Calculated properties

We ran DFT-r2SCAN on Ni2AuIn (P4/mmm) (+0.75% biaxial strain in the (100) plane) and found that its volume is 15 Å^3/atom. When AgAuN2O6 (P2) (at 8 GPa) is calculated with DFT (LDA), the calculated energy gap is 1.0 eV. We ran DFT-r2SCAN on Co6TiSi4 (P-6m2) (at 4 GPa) and found that its DOS near EF (about ±0.4 eV) is 0.670 states/eV per atom. When Ru2Cu3 (R-3m) is calculated with DFT-r2SCAN, the volume is 13 Å^3/atom. When Cr3FeCo4 (I4/mmm) (biaxial ε∥ = +3%, (001) plane) is calculated with DFT-PBEsol (remark: doubtful), the magnetic moment is 0.0 μ_B/atom. We ran PET-MAD-S 1.6 (machine-learned potential) on kesterite Cu2HgSnS4 and found that its formation energy from the elements is -0.4 eV atom⁻¹. When Sr2Ni2Al (Immm) is calculated with MACE-MPA-0 (machine-learned potential), the GH is 21.59 GPa, the VRH-averaged elastic modulus E is 52.80 GPa, the ν_VRH is 0.223, the longitudinal sound speed in the polycrystalline material is 3.654 km/s, the S-wave velocity of the polycrystalline material is 2.182 km/s and the θD^el is 251.3 K. We ran DFT-r2SCAN on Fe14AlGa (Cmmm) and found that its magnetic moment is 2.3 μ_B/atom. We ran DFT-PBEsol on Ta2Pt3 (Immm) and found that its DOS near EF (about ±0.2 eV) is 0.524 states/eV per atom. We ran DFT-HSE06 on BaLaFeTaO6 (I-4) (remark: doubtful: the run may have ended in a false, metastable or unconverged electronic or spin state) and found that its maximum local spin moment is 3.708 μ_B. When Pb2Hg2ZnTe5 (I-4m2) is calculated with DFT-PBEsol, the volume is 37 Å^3/atom. We ran DFT-HSE06 on BaCrO4 (I4_1/a) (at 10 GPa) and found that its calculated minimum direct energy gap is 4.169 eV and its directionally averaged hole effective mass (harmonic mean) is 1.904 m₀. In experiments on BaCrO4 (Pnma) at ambient pressure, the band gap is 2.63 eV (powder, UV-visible diffuse reflectance).